First-principles data

crystal  space group  case  expt.  method  remark  result
ordered PbHf0.5Ti0.5O3  I4/m  -  -  WC  -  computed E_gap 2.19 eV
sinoite (disilicon dinitride oxide)  -  (110) face, 14.0 Å film  -  PBE+D3(BJ)  -  computed E_gap 3.79 eV
TaNbP2  Imm2  neutral Nb vacancy, 36-atom cell  -  DFT-PBE  -  mean outward relaxation of the nearest neighbours around the defect -0.028 Å; displacement d_max of the most displaced host atom 0.072 Å
ordered Sc0.4In0.4Al0.2N  Imm2  (010) face, 4.6 Å film  -  DFT-PBE  -  mean nearest-neighbor separation 2.177 Å; film thickness measured between the outermost atomic centers 2.679 Å; shortest interatomic contact 2.019 Å
Nb2S5Se5W3  Cm  free-standing 2D crystal, 2 layers  -  DFT (r2SCAN)  doubtful  density of states at the Fermi energy 0.280 states/eV per atom
O4TaV  Cmmm  (100) face, 6.6 Å film  -  DFT-PBEsol  -  E_surf 0.90 J/m^2
scotlandite (lead sulfite)  -  substitutional gallium impurity at the lead site, 1 in 6  -  DFT (r2SCAN)  -  total spin moment per cell 1 μB; largest atomic spin magnetic moment 0.452 μB
GeMoSi  I4mm  (110) face, 9.2 Å film  -  revPBE  doubtful: it includes the strain energy of another functional's geometry  E_surf 1.79 J/m^2
iron  Fm-3m  (111) face, 7.9 Å film  Fe (Im-3m): work function 4.3 eV (single crystal, (111) face)  DFT (r2SCAN)  doubtful  vacuum work function 5.17 eV
boron nitride  P-6m2  free-standing 2D crystal, 2 layers  -  non-SCC DFTB+LJ (tight binding)  doubtful: it includes the strain energy of another functional's geometry  energy of cleavage 0.61 J/m^2
silica  I41/amd  (100) face, 3.5 Å film  bulk SiO2 (phase not stated): band gap 9.0 eV (300 K)  HSE06@PBE  -  computed E_gap 7.02 eV
SSeSn  P3m1  free-standing 2D crystal, 3 layers  -  r²SCAN+rVV10  doubtful  electron affinity χ 5.10 eV
CrCuS4Ti  Imma  -  CrCuS4Ti (spinel, Fd-3m): density 3.93 g/cm³ (X-ray density)  DFT-PBEsol  -  volumetric mass density 4.124 g/cm3; mean nearest-neighbor separation 2.268 Å; lattice parameter a 6.838 Å; b 7.041 Å; cell parameter along the c axis 9.756 Å; average distance from Ti to its 6 nearest neighbors 2.413 Å
MoS4Ta  P-6m2  substitutional chromium impurity at the molybdenum site, under +1% of biaxial strain in the (0001) plane, 1 in 4  -  r²SCAN+rVV10  doubtful: the cells may differ in a second way, such as a distortion that only some of them made, so their differences needn't come from the stated change  energy of substitution 1.35 eV
ordered MoS1.5Se0.5  P3m1  neutral sulfur vacancy (site 2 of 3), 24-atom cell, from the pure elements  -  DFT-PBE  doubtful: it includes the strain energy of another functional's geometry  formation energy 2.74 eV
ordered Ta0.5Nb0.5WO4  Cmm2  -  -  LAK  doubtful: it includes the strain energy of another functional's geometry  E_mix (ref. NbWO4 and TaWO4, both P-421m) -4.255 meV/atom
C3Nb4Ta2  C2/m  -  -  DFT-PBE  -  N(E) within ~0.4 eV of E_F 0.418 states/eV per atom
ZnSnPAs  R3m  -  -  PET-OMAD-S (machine-learned potential)  -  formation enthalpy -0.11 eV per atom
L10-ordered GaMn  -  (110) face, 9.6 Å film  -  SevenNet-0 (machine-learned potential)  -  E_surf 1.32 J/m^2
cubic zinc sulfide  -  (110) face, 9.5 Å film  electron affinity 3.8 eV ((110) face, photoemission ionisation energy minus band gap)  DFT (LDA)  -  electron affinity χ 3.75 eV
Li2TaNbO6  R3  -  -  DFT-PBE  -  m_h* (harmonic average over directions) 1.851 m₀; E_mix (ref. LiNbO3 and LiTaO3, both R-3) 0.799 meV/atom
CGe4Sn3  P-43m  -  -  DFT (LDA)  -  formation enthalpy 0.44 eV per atom
monoclinic ZrO2  P21/c  -  volume 11.74 Å³/atom (diffraction)  DFT (r2SCAN)  -  mean atomic volume 11.8 Å³/atom
CSi3  P-4m2  neutral Si vacancy (next to 2 C), 32-atom cell  -  DFT-PBEsol  -  N(E) within ~0.4 eV of E_F 0.204 states/eV per atom